Calculated properties

| formula | space group | case | experiment | theory | cell volume per atom [A^3/atom] |
|---|---|---|---|---|---|
| Kr | Fm-3m | P = 2 GPa | - | DFT (LDA) | 32.0 |
| MnUBa2S6 | Fm-3m | - | - | DFT-r2SCAN | 25.0 |
| In5AsSb4 | R-3m | at 2 GPa | - | DFT-r2SCAN | 26.3 |
| InCu3CaS4 | Ama2 | - | - | DFT-r2SCAN | 19.6 |
| Pd8Zr | I4/mmm | - | - | GFN1-xTB (tight binding) | 16.6 |
| WMoB4 | R-3m | R-3m-type order, 14% pairs of dissimilar atoms | - | GAM | 8.8 |
| W7Ti2 | P-3m1 | - | - | MACE-MPA-0 (machine-learned potential) | 16.1 |
| Mn3CdGe2 | P6/mmm | - | - | SevenNet-0 (machine-learned potential) | 16.5 |
| PbBaNCl | Pmm2 | P = 4.5 GPa | - | vdW-DF3-opt1 | 24.1 |
| InLuS3 | Cmc2_1 | - | - | rev-vdW-DF2 | 24.9 |
| AgLaSeSO8 | P3m1 | (0001) plane strained biaxially by +1.2% | - | PET-MAD-S 1.6 (machine-learned potential) | 16.0 |
| TiMo2WSe8 | P3m1 | ε_[11-20] = +2.4%, uniaxial | - | rVV10 | 21.9 |
| δ-Ni2Al3 | - | - | - | EAM (force field) | 15.7 |
| Ga2SSe2 | I4_1md | P = 2 GPa | - | DFT-HSE06 | 26.1 |
| Sn2CdHg2S5 | R3m | - | - | SevenNet-0 (machine-learned potential) | 23.7 |
| AgZn2Au | P4/mmm | - | AgZn2Au (Fm-3m): volume 15.60 Å³/atom (diffraction) | DFT (LDA) | 14.7 |
| Co3PdPt | Imm2 | - | - | MACE-MPA-0 (machine-learned potential) | 13.1 |
| Hg2Pb2STe3 | C2/m | - | - | MACE-MPA-0 (machine-learned potential) | 32.4 |
| PtNiFe2Ge8 | Immm | - | - | DFT-r2SCAN | 17.8 |
| NbCuO3 | C2/m | ε_[100] = +4.5%, uniaxial | unstrained NbCuO3 (C2/m): volume 13.54 Å³/atom (diffraction) | DFT-PBEsol | 14.2 |
| α-PbO2-type GeO2 | Pbcn | (010) plane strained biaxially by -3% | unstrained GeO2 (P42/mnm): volume 9.22 Å³/atom (diffraction) | PBEsol+D3(BJ) | 8.9 |
| ErAl2 | Fd-3m | +2.4% biaxial strain in the (001) plane | - | DFT-PBEsol | 20.4 |
| Sn2CuSb3 | Cc | - | - | DFT-PBEsol | 31.2 |
| CoIr2Nb | P4/mmm | - | - | DFT-PBEsol | 13.7 |
| Al3GaP2Sb2 | Amm2 | ε_[001] = -2%, uniaxial | - | r2SCAN+D3(BJ) | 24.1 |
| YScCS | P63mc | - | - | OFR2 | 16.9 |
| Ni3IrZr2Si4 | P-4m2 | (001) plane strained biaxially by -0.5% | - | DFT-PBEsol | 13.8 |
| Cr3Si-type PtMo3 | - | P = 5 GPa | PtMo3 (Pm-3n) at ambient pressure: volume 15.50 Å³/atom (diffraction) | DFT-PBEsol | 15.0 |
| β-Y2Si2O7 | - | - | volume 12.91 Å³/atom (100 K, diffraction) | MACE-MPA-0 (machine-learned potential) | 13.5 |
| ZnCr | P4/nmm | - | - | MACE-MPA-0 (machine-learned potential) | 13.5 |
| TaMo8 | I4/mmm | at 1.5 GPa | - | MACE-MPA-0 (machine-learned potential) | 15.9 |
| Sn2CdZnO6 | R3 | - | - | DFT-r2SCAN | 11.9 |